Calculated properties

r2SCAN run on Ti6Mo5Ni (space group Cmmm) finished: ω_p = 4.88 eV, square root of the mean-square Fermi velocity = 3.70 ×10⁵ m/s, ρλ = 8.41 ×10⁻¹⁶ Ω m², lowest Drude plasma frequency = 3.80 eV, maximum Drude plasma frequency = 6.01 eV, ρλ product along the best axis = 6.06 ×10⁻¹⁶ Ω m²
r2SCAN+U shifted to the HSE06 gap run on jimboite (Mn3(BO3)2) finished: refractive index at 589 nm for light polarized along a = 1.83, refractive index along the b axis at 589 nm = 1.81, refractive index at 589 nm for light polarized along c = 1.81 [measured: refractive index 1.794 (at 589 nm, middle principal value), refractive index 1.792 (jimboite, at 589 nm, least principal value)]
r2SCAN+U+rVV10 shifted to the HSE06 gap run on CsTl2TiBr6 (cesium thallium titanium bromide) (space group C2/m) finished: calculated absorption onset relative to the band gap = 1.08 eV, lowest photon energy with direct absorption coefficient α_dir ≥ 10 μm⁻¹ = 3.85 eV, direct absorption coefficient at 589 nm = 0.00 per μm, photovoltaic efficiency limit of a 0.5 μm film from direct optical transitions = 1.2 %
r2SCAN+rVV10 run on FrCrP2S7 (space group C2) finished: largest spin magnetic moment in an atom-centered sphere = 2.71 Bohr magnetons
HSE06 run on Au(NO2)(NO3)4 (space group P21/c) finished: calculated bandgap = 3.77 eV
r2SCAN run on BaRh3As2 (barium rhodium arsenide) (space group C2/m) finished: (ρλ)_max (worst transport axis) = 60.2 ×10⁻¹⁶ Ω m²
r2SCAN run on ScHf2TiN4 (scandium hafnium titanium nitride) (space group P2/m) finished: Sc-3d N(E_F) per eV per Sc atom = 0.29, Hf-5d N(E_F) per eV per Hf atom = 0.30, Ti-3d N(E_F) per eV per Ti atom = 1.13, N-2p N(E_F) per eV per N atom = 0.082
r2SCAN run on Th(SO4)(OH)2 (space group Pnma) finished: pressure coefficient of the band gap dE_g/dP = 58.8 meV/GPa, calculated slope of E_g versus the natural logarithm of volume = -2.91 eV, calculated change in the smallest direct energy gap per unit volumetric strain = -2.76 eV, bulk modulus B = 49.4 GPa
r2SCAN run on Ag6Au2In intermetallic (space group C2/c) finished: occupation n_5p per In atom = 2.6, centroid of the occupied In 5p PDOS (E_F = 0) = -3.57 eV
HSE06 run on C20H12AgN3O3 (space group P-1) finished: calculated bandgap = 2.87 eV
r2SCAN run on Pd5InS (palladium indium sulfide) (space group P4/mmm) finished: mean net atomic charge of Pd from Bader analysis = -0.09 e, mean net atomic charge of In from Bader analysis = 0.87 e, mean net atomic charge of S from Bader analysis = -0.43 e
r2SCAN with spin–orbit coupling run on CaAg2(CO3)2 (space group R-3) finished: r2SCAN-calculated gap including spin-orbit effects = 1.98 eV
r2SCAN run on Ti6NiCu (space group I4/mmm) finished: Fermi-level density of states = 0.78 per eV per atom
r2SCAN run on Co3Ni4Pt2 intermetallic (space group C2/m) finished: Pt local moment = 0.37 Bohr magnetons
r2SCAN shifted to the HSE06 gap run on NdPmO2Se (space group P3m1) finished: static index of refraction (electronic only) = 2.25, high-frequency dielectric constant = 5.08, refractive index at a wavelength of 589 nm = 2.33, optical birefringence (λ → ∞) = 0.034, birefringence at 589 nm = 0.035, Abbe number = 22
r2SCAN shifted to the HSE06 gap run on NaAuP2 (sodium gold phosphide) (space group C2/c) finished: calculated absorption onset relative to the band gap = 0.72 eV, lowest photon energy with direct absorption coefficient α_dir ≥ 10 μm⁻¹ = 2.20 eV, direct absorption coefficient at 589 nm = 7.1 per μm, photovoltaic efficiency limit of a 0.5 μm film from direct optical transitions = 10.0 %